| Formula | Symmetry | System | observed | Method | Remark | Result |
|---|---|---|---|---|---|---|
| 1T-chromium disulfide | - | - | - | r2SCAN | - | average DOS within approximately ±0.2 eV of the Fermi level 0.485 states/eV per atom; average band velocity magnitude at E_F 4.104 10⁵ m/s; spin polarization near the Fermi level 67.09 %; highest spin moment of any atom 2.551 μ_B |
| HfZr2S2Se4 | P3m1 | - | - | rev-vdW-DF2 | doubtful: the gap is so narrow that the bands may be inverted | electron band mass 0.49 m₀ |
| Sc3Pd2In4 | P-6 | - | - | LAK | - | average DOS within approximately ±0.2 eV of the Fermi level 0.310 states/eV per atom |
| Hf2LuCo9 | R-3m | - | - | PBEsol | - | mean atomic volume 12.8 Å3/atom |
| CsGdS2 | P63/mmc | - | a = 4.111 Å | PBEsol | - | lattice constant a 4.082 Å; c 15.82 Å; ρ_calc 5.154 g/cm³; average distance from each atom to its closest neighbor 2.937 Å |
| Ta4Cr3C7 | R3 | spins 120° order | - | PBEsol | - | lattice constant a 8.009 Å; c 7.536 Å; ρ_calc 11.47 g/cm³; average distance from each atom to its closest neighbor 2.045 Å |
| P2S7 | P-1 | - | - | HSE06+D3(BJ) | - | calculated direct band gap 2.896 eV |
| Na2Mg2AsP | P-4m2 | - | - | PET-OMAD-S (machine-learned potential) | - | VRH shear modulus G 25.99 GPa; Young's modulus (Voigt–Reuss–Hill average) 64.55 GPa; single-crystal elastic constant C11 75.08 GPa; single-crystal elastic constant C12 29.51 GPa; single-crystal elastic constant C13 20.29 GPa; single-crystal elastic constant C33 84.84 GPa |